Simulation summary

DFT-r2SCAN gives scheelite-type VEuO4 a formation energy of -2.97 eV/atom.

In the lab, Sn3Co (phase not stated) shows a Young's modulus of 98 GPa. DFT-r2SCAN gives beta-Sn3Co a shear modulus of 47 GPa and a Young's modulus of 109 GPa.

DFT-r2SCAN gives Ga2Co3Ge2 (Immm) a largest atomic moment of 0.81 μB, a magnetisation of 0.19 T, a size of the spin polarisation at Fermi level of 4 % and a lead of parallel spins over the best other order of 13 meV per magnetic atom.

DFT-r2SCAN gives GaSiO3 (P-31m) a volume of 11.4 Å³/atom.

DFT-r2SCAN predicts that BaMg2S3 (Immm) has a density of 3.35 g/cm³ and an energy above competing phases of 24 meV/atom.

DFT-r2SCAN gives IrMn2 (Cmcm) a volume of 13.8 Å³/atom.

the RPA on formation and cohesion (on r²SCAN's orbitals) predicts that Al2Bi2Te5 (P-3m1) has a cohesive energy by the RPA of 2.79 eV per atom and a formation energy by the RPA of -0.287 eV per atom.

Measurements on VSr2O4 (I4/mmm) find a band gap of 0.2 eV (film, optical conductivity). PBEsol+DMFT at 600 K, paramagnetic gives α-VSr2O4 (I4/mmm) a mass enhancement by DMFT of 2.16, an electronic heat capacity coefficient γ by DMFT, per formula unit of 33.3 mJ/(mol K²), a largest instantaneous local moment along one axis by DMFT of 1.58 μB, a paramagnet's largest lasting local moment along one axis by DMFT of 0.69 μB and a gap of the paramagnet by DMFT of 0.0 eV.